Calculated properties

crystal	symmetry	system	experiment	functional	average volume per atom [Å³ per atom]
ordered Hf0.5Zr0.5S2	P-3m1, no. 164	under 4 GPa	-	PBE+D3(BJ)	19.9
beta-InSe	-	under biaxial strain of -3% in the (0001) plane	-	PBE+D3	29.1
Ag2MgPb	P6_3/mmc, no. 194	-	-	MACE-MPA-0 (machine-learned potential)	23.3
hcp Fe	-	-	Fe (Im-3m): volume = 11.78 Å³/atom (298 K, diffraction)	MEAM (force field)	11.4